Computed values

When LiIrIn$_2$ (Fm$\bar{3}$m) is calculated with BLYP, the density of states within about 0.2 eV of the Fermi level is 0.449 states/eV per atom and the mean Fermi velocity is 7.742 10⁵ m/s. When V$_2$MnSi (Fm$\bar{3}$m) is calculated with DFT (PBE) (remark: doubtful), the density of states within about 0.2 eV of the Fermi level is 1.300 states/eV per atom, the mean Fermi velocity is 2.373 10⁵ m/s, the spin polarisation near the Fermi level is -32.01 % and the largest spin moment on one atom is 1.663 μB. In experiments on Mo (Im-3m), the shear modulus is 122 GPa (298 K), the Young's modulus is 330 GPa (bcc), the C11 is 463.7 GPa (bcc, 298 K) and the C12 is 176 GPa (single crystal, 293 K, ultrasonic). We ran DFT (LDA) on body-centered cubic molybdenum and found that its density of states within about 0.2 eV of the Fermi level is 0.621 states/eV per atom, its mean Fermi velocity is 8.178 10⁵ m/s, its shear modulus (Hill average) is 127.8 GPa, its Young's modulus (Hill average) is 334.7 GPa, its elastic constant C11 is 513.0 GPa and its elastic constant C12 is 182.5 GPa. We ran DFT (LDA) on simple cubic tin (remark: doubtful) and found that its density of states within about 0.2 eV of the Fermi level is 0.577 states/eV per atom and its mean Fermi velocity is 13.37 10⁵ m/s. We ran rev-vdW-DF2 on Zr4Si3Ge (P2/m) (on the lattice of Ti4Si3Ge) and found that its density of states within about 0.2 eV of the Fermi level is 0.309 states/eV per atom. We ran DFT (PBEsol) on ScZrPt$_4$ (F$\bar{4}$3m) and found that its density of states within about 0.2 eV of the Fermi level is 0.696 states/eV per atom. We ran DFT (PBE) on In$_4$GaSb$_5$ (R3m) (uniaxial strain ∥ [11$\bar{2}$0]: +1%, transverse dimensions constant) (remark: doubtful: the k-mesh, or the interpolation on it, may be too coarse) and found that its density of states within about 0.2 eV of the Fermi level is 0.032 states/eV per atom. When ZrPt2Se6 (P-3m1) (+2.4% biaxial strain in the (0001) plane) is calculated with vdW-DF, the density of states within about 0.2 eV of the Fermi level is 0.168 states/eV per atom. We ran DFT (PBEsol) on TaWGe$_2$Si$_2$ (C2/m) (+3% biaxial strain parallel to (010)) (remark: doubtful: the k-mesh, or the interpolation on it, may be too coarse) and found that its density of states within about 0.2 eV of the Fermi level is 0.283 states/eV per atom. When HfMoN$_2$ (P4/mmm) is calculated with DFT (LDA), the density of states within about 0.2 eV of the Fermi level is 0.646 states/eV per atom and the mean Fermi velocity is 4.973 10⁵ m/s. When CrN (Fm-3m) is measured, the ordered moment is 2.4 μB (for Cr, in the orthorhombic phase below the Néel point, by neutron diffraction). We ran DFT (PBE) on rock-salt CrN (Fm-3m) (remark: not the ground state) and found that its density of states within about 0.2 eV of the Fermi level is 1.028 states/eV per atom, its mean Fermi velocity is 2.221 10⁵ m/s, its spin polarisation near the Fermi level is 75.57 % and its largest spin moment on one atom is 2.564 μB. We ran DFT (PBE) on HfZr (P$\bar{6}$m2) and found that its density of states within about 0.2 eV of the Fermi level is 0.891 states/eV per atom and its mean Fermi velocity is 3.087 10⁵ m/s. When TiGeSi (Fdd2) (at 4.5 GPa) is calculated with DFT (PBE), the density of states within about 0.2 eV of the Fermi level is 0.364 states/eV per atom. When TaTi$_3$Si$_3$Ge (Pm) is calculated with DFT (r2SCAN), the density of states within about 0.2 eV of the Fermi level is 0.444 states/eV per atom. When VPtSSe$_3$ (P3m1) (-0.8% biaxial strain parallel to (0001)) is calculated with PBE+D3(BJ), the density of states within about 0.2 eV of the Fermi level is 0.376 states/eV per atom, the spin polarisation near the Fermi level is 68.16 %, the largest spin moment on one atom is 1.239 μB, the energy relative to the unstrained cell is 1.150 meV/atom and the mean in-plane stress, positive in tension is -1.160 GPa. When KLuIrO$_4$ (I4mm) is calculated with DFT (PBEsol), the density of states within about 0.2 eV of the Fermi level is 0.626 states/eV per atom.